Compound	Space group	Case	Theory	Mean atomic volume [Å^3/atom]	experiment
SrHfNi4Si4	C2/m	+3% biaxial strain in the (010) plane	PBEsol	14.9	-
rock-salt hafnium mononitride	#225	-	LDA	11.1	volume 11.53 Å³/atom (diffraction)
Mo4IrPt3	Pmm2	-1.5% biaxial strain in the (001) plane	PET-MAD-S 1.6 (machine-learned potential)	14.7	-
HfZrN2	Amm2	-	PET-MAD-S 1.6 (machine-learned potential)	11.8	-
FeNi2	Fmmm	-	PBEsol	10.6	-
K2TlScBr6	#225	at 8 GPa	CHGNet 0.3.0 (machine-learned potential)	29.7	-
SnGe	I-4m2	-	GFN1-xTB (tight binding)	20.0	-
TiNb2N3	I4/mmm	-	PBEsol	10.1	-